Computed values

Q: What does rigid-ion Morse (force field) give for Sr2TiSnO6 [I4/m, No. 87] ((001) plane strained biaxially by +2.4%, remaining dimensions unchanged) (remark: doubtful)?
A: The strain-induced change in total energy is 15.75 meV atom⁻¹ and the average of the two in-plane principal stresses (tension taken as positive) is 7.712 GPa.

Q: What does DFT-PBEsol give for FeCoPd [P3m1, No. 156] (under uniaxial strain of +2% in the [0001] direction)?
A: The cell volume per atom is 12.4 Å^3/atom.

Q: What does DFT (LDA) give for a freestanding sheet of MoVS4?
A: The DOS near EF (about ±0.2 eV) is 0.534 states/eV per atom.

Task: estimate the DFT-PBEsol result for a freestanding sheet of NiClI (in-plane strain: -0.5%, biaxial) (remark: doubtful).
Answer: work function φ 5.83 eV

Q: What does PET-OMAD-S (machine-learned potential) give for La8Se [P-62m, No. 189]?
A: The cell volume per atom is 32.5 Å^3/atom.

Q: What does DFT-PBEsol give for ScAlN2 [P3m1, No. 156] (at the lattice parameters of GaAlN2)?
A: The theoretical min. direct gap is 2.947 eV.

Task: estimate the PET-OMat-S (machine-learned potential) result for RhCuAl4 [P4/mmm, No. 123].
Answer: lowest zone-center optical phonon frequency (negative if imaginary) 91.82 cm^-1

Task: estimate the PET-MAD-S 1.6 (machine-learned potential) result for Pb3HfNb2O9 [Cmmm, No. 65] (under biaxial strain of +1% in the (100) plane).
Answer: cell volume per atom 13.7 Å^3/atom

Q: What does PET-OMat-S+D3(BJ) (machine-learned potential) give for WMoS3Te [P3m1, No. 156] (under biaxial strain of -3% in the (0001) plane) (remark: without LO-TO splitting)?
A: The ω_max(Γ) is 460 cm^-1.

Q: What does DFT-PBEsol give for Ir2NiGe2Si [P3m1, No. 156]?
A: The ρ is 12.13 g cm⁻³, the nearest-neighbor distance averaged over all atoms is 2.497 Å, the a-axis lattice constant is 4.086 Å, the lattice parameter c is 5.836 Å and the average Ir-site bond length (14 nearest neighbors) is 2.897 Å.

Task: estimate the rev-vdW-DF2 result for AlB3N4 [P-6m2, No. 187].
Answer: a-axis lattice constant 2.710 Å, lattice parameter c 13.49 Å, ρ 2.234 g cm⁻³ and nearest-neighbor distance averaged over all atoms 1.565 Å

Task: estimate the PET-OMAD-S+D3(BJ) (machine-learned potential) result for Bi2Sb2Se3Te3 [Pm, No. 6].
Answer: cell volume per atom 28.0 Å^3/atom

Task: estimate the MACE-MPA-0 (machine-learned potential) result for CoAgCu [P3m1] (remark: not the ground state).
Answer: elastic stiffness coefficient c44 34.80 GPa, νH 0.341, longitudinal sound velocity vl (polycrystalline) 4.425 km s⁻¹, polycrystalline shear wave velocity 2.171 km s⁻¹ and θD^el 302.4 K

Q: What does DFT-PBE give for AgScSTe [P1, No. 1] (remark: doubtful)?
A: The hole effective mass (harmonic mean over directions) is 1.230 m₀.

Task: estimate the DFT-PBE result for Mg2CdIn2SiO8 [Cm, No. 8] (under biaxial strain of +0.8% in the (001) plane).
Answer: cell volume per atom 12.5 Å^3/atom

Q: What does DFT-PBE give for Mn3Al4Si2 [C2, No. 5]?
A: The maximum spin magnetic moment on a single atom is 0.880 μ_B.

Q: What does DFT-PBE give for InGaN2 [Cm, No. 8] (remark: doubtful: it includes the strain energy of another functional's geometry)?
A: The E_f is -0.13 eV per atom.

Q: What does DFT-PBE give for GdFePt [Imma] (+2.4% biaxial strain in the (001) plane)?
A: The a-axis lattice constant is 5.209 Å, the b-axis length is 5.704 Å, the lattice parameter c is 7.397 Å, the ρ is 12.33 g cm⁻³, the nearest-neighbor distance averaged over all atoms is 2.768 Å and the smallest first-neighbour distance of gadolinium is 3.026 Å.

Task: estimate the PBE+D3(BJ) result for Sb2STe2 [C2/m, No. 12].
Answer: cell volume per atom 29.3 Å^3/atom

Q: What does LAK give for Ru3NiSi4 [R3]?
A: The DOS near EF (about ±0.2 eV) is 0.605 states/eV per atom.

Task: estimate the PBE+D3(BJ) result for AuI (aurous iodide) [P42/ncm, No. 138] (under biaxial strain of +1.5% in the (001) plane).
Answer: (001) out-of-plane strain -1.567 %

Q: What does DFT-PBE give for ZrTiSi4 [Amm2, No. 38] (under biaxial strain of -0.5% in the (001) plane)?
A: The a-axis lattice constant is 3.611 Å, the b-axis length is 3.604 Å, the lattice parameter c is 14.29 Å, the ρ is 4.490 g cm⁻³, the nearest-neighbor distance averaged over all atoms is 2.534 Å and the smallest first-neighbour distance of titanium is 2.610 Å.

Task: estimate the MACE-MPA-0 (machine-learned potential) result for TiMoIr3Co3 [Pm, No. 6].
Answer: E_f -0.31 eV per atom

Q: What does PET-MAD-S 1.6 (machine-learned potential) give for TaNbO5 [P21/m, No. 11] (under biaxial strain of +0.8% in the (001) plane)?
A: The cell volume per atom is 14.0 Å^3/atom.

Task: estimate the PET-OMAD-S (machine-learned potential) result for Na3As [P63/mmc].
Answer: cell volume per atom 24.9 Å^3/atom
When it is measured, the volume is 25.17 Å³/atom (diffraction).

Task: estimate the PBE+D3(BJ) result for HfZrCl8 [P2, No. 3] (under biaxial strain of +1% in the (001) plane).
Answer: a-axis lattice constant 6.255 Å, b-axis length 7.468 Å, lattice parameter c 6.309 Å, ρ 3.297 g cm⁻³, nearest-neighbor distance averaged over all atoms 2.388 Å and smallest first-neighbour distance of zirconium 2.324 Å

Task: estimate the DFT-PBEsol result for AlBP2 [P3m1] (remark: doubtful).
Answer: low-frequency dielectric constant 11.0

Q: What does DFT-PBEsol give for RuRhCo2Al4 [Pmm2] (+0.5% uniaxial strain along [001])?
A: The DOS near EF (about ±0.4 eV) is 0.400 states/eV per atom, the strain-induced change in total energy is 0.256 meV atom⁻¹ and the uniaxial stress (tension positive) is 1.575 GPa.

Task: estimate the SevenNet-l3i5 (machine-learned potential) result for MgAlSi [P4/nmm, No. 129].
Answer: cell volume per atom 18.2 Å^3/atom

Q: What does PW91 give for Heusler ScCu2In (remark: doubtful: it includes the strain energy of another functional's geometry)?
A: The E_f is -0.30 eV per atom.

Task: estimate the DFT-PBEsol result for LaRhSi3 [I4mm, No. 107].
Answer: cell volume per atom 17.6 Å^3/atom

Task: estimate the PET-OMAD-S (machine-learned potential) result for Pb2Cd2SnTe5 [R3m, No. 160].
Answer: E_f -0.31 eV per atom